[LAK] GaNbO4 (No. 216): calculated smallest direct gap = 5.164 eV
[HSE] TiAgZnCd (No. 99): calculated energy gap = 0.00 eV
[r²SCAN] PdIn2 (No. 140) (remark: without LO-TO splitting): ω_max(Γ) = 197 cm^-1
[GGA-PBEsol] ordered Sc0.875In0.125N (No. 123): bulk modulus K = 207 GPa
[HSE] YPt2Zn (P4/mmm): bulk modulus K = 136 GPa
[SCAN+rVV10] Mg2HfRh4In (No. 123): atomic volume = 15.2 Å3/atom
[optB88-vdW] Cs2K2Mg4SbAs3 (No. 107), under biaxial strain of +0.75% in the (001) plane: energy relative to the unstrained structure = 0.532 meV atom⁻¹, mean biaxial stress (tension positive) = 0.377 GPa
[r²SCAN] HfSiC2 (No. 186), 2.5 GPa: length of lattice vector a = 3.344 Å, cell length c = 10.68 Å, ρ_calc = 7.405 g cm⁻³, mean nearest-neighbour distance = 1.938 Å, shortest center-to-vertex distance in the Hf coordination polyhedron = 2.071 Å, first-shell Hf bond distance (max.) = 2.223 Å
[HSE06+D3] BF2 (No. 14), 1 GPa: lowest q = 0 optical phonon frequency ν_opt (minus sign if imaginary) = 52.46 cm^-1
[DFT-LDA] rock-salt TaO, cell parameters taken from TaC (remark: without LO-TO splitting): ω_max(Γ) = 163 cm^-1
[r2SCAN+SOC] KLa2NbO6 (No. 12), +2% biaxial strain in (001), no Poisson relaxation: calculated smallest direct gap = 4.265 eV
[r2SCAN-L] Ta2Re2S7Se (No. 156): density of electronic states g(E) within roughly 0.4 eV on either side of the Fermi level = 0.618 states/eV per atom, spin polarization near the Fermi level = 15.93 %, highest spin moment of any atom = 0.688 μ_B
[r²SCAN] CsK3H4 (I4/mmm) (remark: without LO-TO splitting): ω_max(Γ) = 698 cm^-1
[r2SCAN+SOC] BaLaF5 (No. 15): atomic volume = 16.5 Å3/atom
[BEEF-vdW] Ba2Y2O5 (No. 12): atomic volume = 17.9 Å3/atom
[GGA-PBEsol] Y2O2Te (I4/mmm), -1.6% biaxial strain in the (110) plane: atomic volume = 18.2 Å3/atom
[MACE-MPA-0 (machine-learned potential)] FePd2Al3 (No. 164) (remark: not the ground state): bulk modulus K = 148 GPa
[r²SCAN] IrPdSi2 (Pmn21): e-ph coupling constant = 0.495, 300 K electron mean free path = 5.386 nm
[TASK] GdOBr (No. 129): highest spin moment of any atom = 6.754 μ_B
[r2SCAN+rVV10] NiBiSe (No. 31): density of electronic states g(E) within roughly 0.4 eV on either side of the Fermi level = 0.519 states/eV per atom
[vdW-DF3-opt2] BaSn2 (No. 62) (remark: doubtful: it includes the strain energy of another functional's geometry): ΔEf = -0.62 eV atom⁻¹
[r²SCAN] RbZnAlBr6 (No. 149): CBM effective mass = 0.40 m_e
[r²SCAN] ZnAl3 (I4/mmm) (remark: without LO-TO splitting): ω_max(Γ) = 314 cm^-1
[GGA-PBEsol] ZnAl2Te4 (No. 82) (remark: without LO-TO splitting): ω_max(Γ) = 324 cm^-1
[vdW-DF2] Rb3PSe4 (No. 217): ΔEf = -0.98 eV atom⁻¹
[SevenNet-l3i5 (machine-learned potential)] Si5C3 (I-42m), -1.5% uniaxial strain along [001]: energy relative to the unstrained structure = 1.282 meV atom⁻¹, uniaxial stress σ (positive in tension) = -2.131 GPa
[vdW-DF3-opt2] Sr2AuSb (No. 123): atomic volume = 29.7 Å3/atom
[MEAM (force field)] Al, -1.2% [111] uniaxial strain: atomic volume = 16.5 Å3/atom [experimental value: unstrained Al (Fm-3m): volume = 16.41 Å³/atom (diffraction)]
[rev-vdW-DF2] Mg2HgZn5Se8 (No. 156), +3% [11-20] uniaxial strain: calculated energy gap = 0.34 eV
[rVV10] Sc3AsS2Se4 (No. 8): atomic volume = 23.4 Å3/atom
[HSE] HgZn4Se2Te3 (No. 160), -1.2% [11-20] uniaxial strain: calculated smallest direct gap = 0.582 eV
[DFT-LDA] TiAlO3 (No. 148) (remark: doubtful: it includes the strain energy of another functional's geometry): ΔEf = -3.26 eV atom⁻¹